r2SCANh predicts that KYbSiS4 (space group P21) has a calculated minimum direct energy gap of 1.17 eV. r2SCAN+rVV10 predicts that Tl$_3$CuNb$_2$Se$_{12}$ (space group P2$_1$/c) has a calculated minimum direct energy gap of 1.18 eV. HISS gives Pb$_3$(B$_3$O$_7$)(NO$_3$) (space group Pnma) (r2SCAN-optimized structure) a calculated minimum direct energy gap of 5.03 eV. As measured, CsCl (Pm-3m) has a band gap of 8.3 eV. B3LYP gives alpha-caesium chloride a calculated minimum direct energy gap of 6.47 eV. Experimentally, Cs2Hg3S4 (Ibam) has a band gap of 2.81 eV (direct). r2SCAN0 gives Cs$_2$Hg$_3$S$_4$ (space group Ibam) a calculated minimum direct energy gap of 3.82 eV. HSE06 gives vacancy-ordered double perovskite rubidium hexabromostannate(IV) (using the r2SCAN-rVV10 relaxed structure) a calculated minimum direct energy gap of 2.24 eV. In experiments on Ag8GeS6 (Pna21), the band gap is 1.4 eV (single crystal). HISS gives Ag8GeS6 (space group Pna21) (on the r2SCAN structure) a calculated minimum direct energy gap of 2.02 eV. G0W0 from HSE06 predicts that magnesium aluminium oxide spinel (space group Fd$\bar{3}$m) (r2SCAN-optimized structure) has a calculated minimum direct energy gap of 9.13 eV. r2SCAN+D3 gives Mn2SiO4 (space group Pnma) (remark: D3 may have made this false) a calculated minimum direct energy gap of 2.29 eV. G0W0 from r2SCAN predicts that marcasite-type osmium diantimonide (r2SCAN-optimized structure) has a calculated minimum direct energy gap of 1.10 eV. r2SCAN predicts that molybdenum(V) fluoride (MoF$_5$) (space group C2/m) has a calculated minimum direct energy gap of 0.80 eV. Experimentally, ZnSiP2 (I-42d) has a smallest direct gap of 2.96 eV (298 K). r2SCANh gives chalcopyrite-type zinc silicon diphosphide a calculated minimum direct energy gap of 2.04 eV. HSE06 predicts that ilmenite iron titanium trioxide (structure optimized with r2SCAN+U) has a calculated minimum direct energy gap of 2.57 eV. In the lab, KEuPSe4 (P21/m) shows an optical gap of 1.88 eV (at an unstated temperature). RPBE gives KEuPSe$_4$ (space group P2$_1$/m) a calculated minimum direct energy gap of 0.16 eV. Experimentally, MoO3 (orthorhombic alpha-MoO3, Pnma) has a smallest direct gap of 3.2 eV (nanostructure, diffuse reflectance spectroscopy). G0W0 from HSE06 gives alpha-molybdic anhydride (using the r2SCAN-rVV10 relaxed structure) a calculated minimum direct energy gap of 5.01 eV. HSE06+D3 gives Ba$_2$HgS$_5$ (space group Pnma) a calculated minimum direct energy gap of 2.71 eV.